First-principles data

Task: estimate the HSE06 result for tetragonal Li2HgGeO4 (No. 121).
Answer: calculated energy band gap 2.6 eV

Task: estimate the r2SCAN result for trigonal Ti11Mo5N15 (No. 156).
Answer: calculated energy band gap 0.0 eV

Q: What does r2SCAN give for monoclinic Pb3TiO5 (No. 4)?
A: The hydrogenic acceptor ionization energy EA is 113.5 meV, the aB* of a hydrogen-like acceptor is 3.9 Å, the hydrogenic donor binding energy is 62.1 meV, the orbit radius of a donor electron in the hydrogenic model is 6.7 Å and the ε_static (point-charge screening) is 18.2.

Task: estimate the HSE06+D3 result for trigonal W4Mo3Se24S14 (No. 143).
Answer: net magnetization 0.0 Bohr magnetons per atom

Task: estimate the r2SCAN+U result for triclinic CuCo7(TeO4)(SO4)7 (No. 1).
Answer: maximum local magnetic moment 2.63 μB, magnetization 0.00 T and min(E_non-FM) − EFM -8 meV per magnetic atom

Task: estimate the rev-vdW-DF2 result for monoclinic InSe (No. 12).
Answer: volume 30 Å³ per atom

Task: estimate the r2SCAN+rVV10 result for the (001) facet of orthorhombic CsBaTi5NbSb8 (No. 42).
Answer: γ_surf 0.2 J/m²

Q: What does r2SCAN+rVV10 give for orthorhombic RhPt2 (No. 63)?
A: The enthalpy of formation is 0.0 eV/atom.

Q: What does r2SCAN give for orthorhombic TaNb2Re3 (No. 65)?
A: The enthalpy of formation is -0.4 eV/atom.

Measurements on GaAs (F-43m) find a band gap of 1.42 eV (zincblende, 300 K, spectroscopic ellipsometry) and a density of 5.318 g/cm³ (cubic, 300 K).
Task: estimate the r2SCANh result for zinc-blende GaAs.
Answer: calculated minimum direct energy gap 1.49 eV, ρ 5.31 g/cm3 and energy above the lowest-energy combination of other phases -482 meV/atom

Q: What does r2SCAN give for the (116) facet of tetragonal Pd5Pt4Bi (No. 139)?
A: The γ_surf is 1.4 J/m².

Task: estimate the HSE06+D3 result for trigonal Hg3(BF4)2F4 (No. 165).
Answer: calculated minimum direct energy gap 3.95 eV, calculated energy gap including spin-orbit interaction 3.47 eV, ρ 5.90 g/cm3 and energy above the lowest-energy combination of other phases 9 meV/atom